First-principles data

## In2Ga6As3PSb4 [Fmm2]
PET-OMat-S (machine-learned potential) results
ΔE_f: -0.2 eV per atom

## Sn2PtS4Se2 [Cm], sheet, 2 layers
rVV10 results
energy of cleavage: 0.4 J/m^2

## CdHg2Se2Te(110) [Cmc2_1], 13.2 Å film
r2SCAN results
EA: 4.6 eV

## Ag3Br2Cl2 [P-1]
PBEsol results
ΔE_f: -0.4 eV per atom

## Ti3Ni4 [R-3]
r2SCAN+SOC results
mean density of states in a window of roughly ±0.4 eV centred on E_F: 0.780 states/eV per atom

## Rh4Ni5(100) [I4/mmm], 11.6 Å film
HSE06 results
remark: doubtful: the cells may be in different spin or electronic states, so their differences needn't come from the stated change
mean density of states in a window of roughly ±0.2 eV centred on E_F: 0.295 states/eV per atom
spin polarisation near the Fermi level: -19.55 %

## Co4NiCu(11-20) [P3m1], 7.4 Å film
MACE-MPA-0 (machine-learned potential) results
γ_surf: 2.3 J/m^2

## Ca2W2N5(001) [C2/m], 22.8 Å film
r2SCAN+D3(BJ) results
E_vac − E_F: 2.8 eV

## Sc2GeSe [P4/mmm]
TM results
cell volume per atom: 20 Å^3/atom

## Th2NSbO, (100) film, about 10 Å thick
HSE06 results
computed energy gap: 0.0 eV

## In3GaAlSb5(100) [Imm2], 9.0 Å film
HISS results
ionization energy: 5.2 eV

## NbTi5C6 [P2/m]
HSE06 results
mean density of states in a window of roughly ±0.4 eV centred on E_F: 0.152 states/eV per atom

## LaRuRhAs2 [I-4m2], neutral Rh vacancy, 25-atom cell, from the pure elements
PET-OMAD-S (machine-learned potential) results
remark: doubtful: it relaxed to a cell whose proportions differ from the given one's by over 8%
E_f: 0.3 eV

## SrRh4Ga6 [P-6m2], neutral Ga vacancy (5-fold site), 33-atom cell, from the pure elements
HSE06 results
remark: doubtful: it includes the strain energy of another functional's geometry
E_f: 2.4 eV

## MgIr8, (110) film, about 12 Å thick ({100} on the underlying cubic axes), with Ru for the outermost Ir
PBEsol results
E_vac − E_F: 5.0 eV

## IrSbS(010) [Pca2_1], 12.0 Å film
PBEsol results
γ_surf: 1.7 J/m^2

## Sc2N(11-20) [R-3m], 9.6 Å film
HSE06 results
mean density of states in a window of roughly ±0.2 eV centred on E_F: 0.657 states/eV per atom

## Rb2SeF4Br2 [I4/mmm], Cs replacing Rb, 1 in 8
r2SCAN results
a: 7.243 Å
c-axis lattice parameter: 9.082 Å
average of the 4 shortest interatomic distances from the doping site: 2.930 Å
relative variation of the volume per atom: 1.929 %

## Zr2Nb2Pd(101) [I4/mmm], 6.5 Å film
r2SCAN results
E_vac − E_F: 3.2 eV

## HgZnSe2 [P-4m2], B replacing Zn, 1 in 8
HSE06 results
energy of substitution: 3.5 eV

## RbI3(010) [Pnma], 13.1 Å film
PET-OMat-S (machine-learned potential) results
γ_surf: 0.0 J/m^2

## V5S8 [C2/m], Zn substituting for V (site 1 of 3), 1 in 10
PBEsol+DMFT results
largest long-lived d-shell local moment in the paramagnetic state: 1.862 Bohr magnetons
largest instantaneous d-electron local moment: 2.346 Bohr magnetons

## Ca5Ga2Al [Fmmm], neutral Ca vacancy (14-fold site), 32-atom cell
r2SCAN+SOC results
mean density of states in a window of roughly ±0.4 eV centred on E_F: 0.730 states/eV per atom

## TaPd3 [P21/m], (001) surface, 9.0 Å film
TM results
mean density of states in a window of roughly ±0.2 eV centred on E_F: 0.721 states/eV per atom

## Br4I3Cl [Imm2]
rev-vdW-DF2 results
bulk modulus: 12 GPa

## BeZnSe2 [Pna2_1]
PBEsol results
computed largest energy gap near the Fermi level: 2.532 eV
computed HOMO-LUMO gap: 2.532 eV

## Sc3PTe(010) [P2_1/m], 5.8 Å film
TM results
E_vac − E_F: 3.4 eV

## Cr3NAs [I4/mcm]
PET-OMat-S (machine-learned potential) results
bulk modulus: 185 GPa

## montroydite (HgO) [Pnma], Sn substituting for Hg, 1 in 16
LDA results
computed largest energy gap near the Fermi level: 0.896 eV
computed HOMO-LUMO gap: 0.896 eV
lab value: undoped HgO (Pnma): band gap = 2.15 eV (300 K)

## MgCu2SiS4 [Pmn21], Te substituting for S (site 2 of 3), 1 in 16
HSE06 results
computed largest energy gap near the Fermi level: 2.635 eV
computed HOMO-LUMO gap: 2.635 eV
lab value: undoped MgCu2SiS4 (Pmn21): band gap = 3.2 eV (powder, UV/Vis/NIR diffuse reflectance)

## Sc4Pt2Ag [R-3m], (10-11) surface, 7.9 Å film
PBEsol results
E_vac − E_F: 3.1 eV

## Ba2CuO3 [Immm], Zn replacing Cu, 1 in 5
AM05 results
mean density of states in a window of roughly ±0.4 eV centred on E_F: 0.139 states/eV per atom